Computed values

[SevenNet-l3i5 (machine-learned potential)] Ba3Mg3Au6ZnCd2 (C2): average volume per atom = 26.1 Å^3/atom
[SCAN+rVV10] Sc2InN (R-3m), In_i^{0} center, supercell size: 28 atoms: D(E) averaged from about 0.4 eV below to about 0.4 eV above EF = 0.407 states/eV per atom
[r²SCAN+SOC] TiTaMo2 (P4mm), (110) surface, 11.1 Å film (remark: doubtful: it includes the strain energy of another functional's geometry): specific surface energy = 2.57 J m-2
[WC] Ta8Ni (I4/mmm), (110) surface, 13.5 Å film: D(E) averaged from about 0.2 eV below to about 0.2 eV above EF = 1.102 states/eV per atom
[DFT (r2SCAN)] barium silicofluoride (BaSiF6) (Fm-3m), (110) face, 6.0 Å thick film: E_vac − E_CBM = 1.70 eV
[hybrid DFT (HSE06)] Y3Ni2CuAl3, thin film exposing the (10-10) face, with a thickness of about 12 Å, orientation given in the ordered crystal's own axes: work function φ = 2.97 eV
[DFT (PBEsol)] Y8CuSe7 (I4/mmm), Te substituting for Se (site 2 of 2), 1 in 14: D(E) averaged from about 0.4 eV below to about 0.4 eV above EF = 0.484 states/eV per atom
[DFT (r2SCAN)] In2Ga2TeSe2S (Pm): average electron effective mass = 0.20 m_0
[DFT (r2SCAN)] YScCSe (P6_3mc), Y_i^{0} center, 32-site supercell, all Δμ = 0 relative to the elemental phases: formation energy E_f = 5.39 eV
[DFT (LDA)] (10-10) Ti2Co3Ge surface (P6_3/mmc), 12.5 Å thick film: D(E) averaged from about 0.2 eV below to about 0.2 eV above EF = 1.157 states/eV per atom
[DFT (r2SCAN)] Ta3W4N7 (P-6m2), C_N center (site 4 of 4), 4.76% C-doped: lattice parameter a = 2.897 Å, lattice constant c = 20.11 Å, avg. dopant–NN distance (6 neighbors) = 2.196 Å, volumetric strain based on volume per atom = 0.116 %
[DFT (PBEsol)] MgCdZn4O6, thin film exposing the (100) face, approximately 13 Å in thickness, {001}-oriented in the parent tetragonal frame, tin in place of the outermost zinc: E_vac − E_VBM = 5.08 eV
[DFT (PBEsol)] MgRhIn2 (Cmcm), N_i^{0} center, 24-site supercell, all Δμ = 0 relative to the elemental phases: formation energy E_f = 0.74 eV
[DFT (PBEsol)] K3ZrNb2O9 (P-3m1): D(E) averaged from about 0.4 eV below to about 0.4 eV above EF = 0.390 states/eV per atom
[evGW0@r²SCAN] LaBiO2IBr (Imm2) (remark: doubtful: the result may have an error that comes from the set-up or the analysis): energy at which optical absorption first reaches 10 per micrometre = 4.194 eV
[DFT (r2SCAN)] YAuO2 (P6_3/mmc), V_Y^{0} center, supercell size: 32 atoms: net spin magnetic moment per cell = 3 μB, maximum atom-resolved spin moment = 0.261 μB
[HISS] CoMnS3 (P2_1/m): D(E) averaged from about 0.2 eV below to about 0.2 eV above EF = 0.207 states/eV per atom, spin polarization P close to the Fermi level = 100 %, maximum atom-resolved spin moment = 3.747 μB
[DFT (LDA)] CaLaAsSe (R3m): calculated band-gap energy = 0.71 eV
[optPBE-vdW] (11-20) Ca2LuSbO6 surface (R-3), 5.7 Å thick film: calculated band-gap energy = 2.21 eV
[PBEsol+DMFT] MnAuZn6 (P4/mmm): maximum PM-phase persistent d-shell moment = 2.715 μB, largest instantaneous d-electron local moment = 2.984 μB
[EAM (force field)] AgCu (R-3m), (11-20) surface, 5.5 Å film: specific surface energy = 1.13 J m-2
[EAM (force field)] (0001) MoPt3Pd3 surface (P6_3/m), 11.2 Å thick film: specific surface energy = 1.85 J m-2
[DFT (PBEsol)] Mn3Sn2 (R-3m) (remark: not the ground state): polycrystalline transverse sound velocity = 2.406 km/s, Debye temperature (elastic) = 322.4 K
[hybrid DFT (HSE06)] barium calcium tungsten oxide (Ba2CaWO6) (C2/m), (010) face, 5.9 Å thick film: calculated minimum direct energy gap = 3.778 eV; vs expt.: bulk Ba2CaWO6 (I4/m): band gap 3.6 eV (powder, diffuse reflectance)